Compound  Space group  Case  Method  Calculated Eg^dir [eV]  observed
zinc-blende GaAs  F-43m  on the lattice of AlAs  GW (G0W0 from PBE)  0.660  unstrained GaAs (zincblende, F-43m): band gap = 1.43 eV
BaMg2P2  P-3m1  -  PBE  1.782  -
ordered GaTe0.25Se0.5S0.25  Cm  -  rev-vdW-DF2  0.815  -
ordered Ge0.5Si0.5O2  P2_1/c  uniaxial strain ∥ [010]: -0.5%  PBEsol  3.013  -
AlCl3  -  sheet, +1% biaxial strain in its plane  PBE0@PBE  7.896  -
ordered W0.75Mo0.25SeTe  P3m1  ε_biax = -3% in the (0001) plane  HSE06@PBE  1.456  -
TiRuO3  R3c  at 10 GPa  r²SCAN  0.580  -
moschelite (HgI)  I4/mmm  -  HSE03  2.453  -
wurtzite aluminum antimonide  -  -  PBE  1.013  AlSb (F-43m): smallest direct gap = 2.22 eV (single crystal, 300 K, p-type, electroreflectance)
ordered In0.5Ga0.5P  P3m1  +1.6% (0001) biaxial strain, out-of-plane dimension fixed  HSE06@PBE  1.211  unstrained In0.5Ga0.5P (alloy, F-43m): band gap = 1.9 eV (295 K)
sodium bismuthate  R3c  initial space group Cc  HSE06@PBE  1.424  -
ordered Sc0.75In0.25N  P2_1/m  uniaxial strain ∥ [100]: -0.75%  r²SCAN  1.265  -